Crystal	Symmetry	Case	experimental value	Theory	Result
InGaNSb	R3m	-	-	PBEsol	lattice parameter a 3.870 Å; unit-cell parameter c 19.76 Å; theoretical density 6.227 g cm⁻³; mean nearest-neighbour distance 2.181 Å; smallest interatomic separation 1.931 Å
tetragonal Ni3Fe	No. 139	Pt on the Ni site (Pt_Ni) (site 1 of 2), 1 in every 24 substituted	-	PBEsol	lattice parameter a 3.507 Å; unit-cell parameter c 7.004 Å; average of the 12 shortest interatomic distances from the doping site 2.528 Å; ΔV/V (per-atom volumes) 1.649 %
monoclinic calcium diantimonide	No. 11	-	a = 4.74, b = 4.18, c = 9.071 Å (monoclinic, 300 K, powder XRD, on the paper's own axes)	PBEsol	lattice parameter a 4.567 Å; lattice parameter b 4.284 Å; unit-cell parameter c 8.609 Å
Si2GeSn	P-6m2	Pb substituting for Sn, 1 in 8	-	PBEsol	lattice parameter a 4.057 Å; unit-cell parameter c 13.48 Å; average of the 4 shortest interatomic distances from the doping site 2.628 Å; ΔV/V (per-atom volumes) 0.550 %